AuTeBr₈ (P-1) was studied in HSE, where its calculated Eg (direct) equals 1.92 eV.

Within r²SCAN, SrAg₂(CN)₄ (I4/mmm) is found to have a total magnetic moment per atom of 0.00 μ_B/atom.

Within HSE, CaMg2P2 (P-3m1) is found to have a calculated Eg (direct) of 3.19 eV and a ρ of 2.32 g/cm^3.

Within r2SCAN+rVV10, thallium barium hafnium telluride (Tl₂BaHfTe₄) (I-42m) is found to have a mean atomic volume of 36.3 A^3/atom.

Within GW (G0W0 from r2SCAN), LiGeIrO₄ (Imma) (start: r²SCAN) is found to have a calculated E_gap of 4.06 eV.

lithium ozonide (Imm2) was studied in HSE, where its calculated E_gap equals 3.14 eV.

K2NiF4-type Cs2CdCl4 (I4/mmm) was studied in r²SCAN, where its total magnetic moment per atom equals 0.00 μ_B/atom.

Within r²SCAN, calcium nitride (Ca₁₁N₈) (P-1) is found to have a mean atomic volume of 18.8 A^3/atom.

Mg6Ni3Zn (P63/mmc) (no spin) was studied in r²SCAN, where its mean atomic volume equals 16.6 A^3/atom.

Experimentally, LiVO3 (C2/c) has a band gap of 3.1 eV (powder, 295 K, diffuse reflectance). Within HSE, clinopyroxene-type lithium metavanadate is found to have a calculated Eg (direct) of 4.78 eV.

Within GGA-PBE, AgCrP2S6 (P2/c) is found to have a formation energy from the elements of -0.36 eV per atom.

Within r2SCAN+rVV10, nickel manganese selenide (NiMnSe₂) (Pmma) is found to have a formation energy ΔEcp relative to the most competing phases of 28 meV/atom.

scandium palladium boride (ScPdB) (F-43m) was studied in r²SCAN, where its mean atomic volume equals 14.7 A^3/atom.

lithium barium chloride (LiBaCl₃) (Ama2) was studied in BEEF-vdW, where its mean atomic volume equals 27.3 A^3/atom.

Within r2SCAN+U, cesium thallium nickel fluoride (Cs₄Tl₃Ni₂F₁₁) (I4/mmm) is found to have a formation energy from the elements of -2.42 eV per atom.

lithium lanthanum iodide (LiLaI₂) (P6₃/mmc) was studied in HSE, where its calculated E_gap equals 0.00 eV.

the Re-Mn compound ReMn₂ (P6₃/mmc) was studied in GGA-PBE, where its mean atomic volume equals 11.9 A^3/atom.

calcium europium sulfide (CaEuS₂) (P4/mmm) was studied in r²SCAN, where its modulus of elasticity in shear equals 42 GPa and its modulus of elasticity in tension equals 101 GPa.

cesium vanadium fluoride (Cs₂VF₆) (P-3m1) was studied in HSE, where its calculated Eg (direct) equals 3.34 eV.

Within r2SCANh, Li₅SbO₅ (C2/m) is found to have a total magnetic moment per atom of 0.00 μ_B/atom.

sodium indium fluoride (NaIn₃F₆) (Fm-3m) was studied in r²SCAN, where its ρ equals 4.95 g/cm^3, its formation energy ΔEcp relative to the most competing phases equals 50 meV/atom and its cohesive energy Ec equals 3.79 eV per atom.

lithium aluminum arsenide (Li₉Al₄As₇) (F-43m) was studied in HSE, where its calculated E_gap equals 0.96 eV.

In the lab, LiFeP2O7 (P21) shows a volume of 11.51 Å³/atom (diffraction). Within r2SCAN+U, LiFeP2O7 (P21) is found to have a mean atomic volume of 11.7 A^3/atom.

Within r2SCAN+U+rVV10, lithium manganese ruthenium bromide (LiMnRuBr₆) (P312) is found to have an energy of exfoliation of 12.6 meV/Å^2.

Ac3SbTe3 (R3c) was studied in r2SCAN+rVV10, where its calculated E_gap equals 1.10 eV.

BaNi₃V₂O₈(OH)₂ (R-3m) was studied in r2SCAN+U+rVV10, where its calculated Eg (direct) equals 2.49 eV.

Within r²SCAN, sodium ruthenium oxide (NaRuO₃) (Pnna) is found to have a mean atomic volume of 11.7 A^3/atom.

Within r²SCAN, LaRu3Zn2 (P6/mmm) is found to have a ρ of 9.11 g/cm^3, a cohesive energy Ec of 4.43 eV per atom and an electronic density of states at the Fermi level N(EF) of 0.57 per eV per atom.

TlLaSe2 (R-3m) was studied in r²SCAN, where its optical dielectric constant calculated with r2SCAN equals 7.04.

Mg₂MnPI₃ (P3m1) was studied in r2SCAN+rVV10, where its largest local moment equals 3.88 μ_B, its saturation magnetic polarisation Js equals 0.00 T and its energy of the lowest non-ferromagnetic order relative to the ferromagnetic state equals -400.6 meV per magnetic atom.

Within r²SCAN, barium manganese nickel phosphide (Ba₃Mn₄Ni₂P₆) (Fmmm) is found to have a total magnetic moment per atom of 0.00 μ_B/atom.

Within the RPA on formation and cohesion (on PBEsol's orbitals), KHg2-type SrAl₂ is found to have a cohesive energy E_coh from ACFDT-RPA of 2.96 eV per atom and a RPA formation energy of -0.32 eV per atom.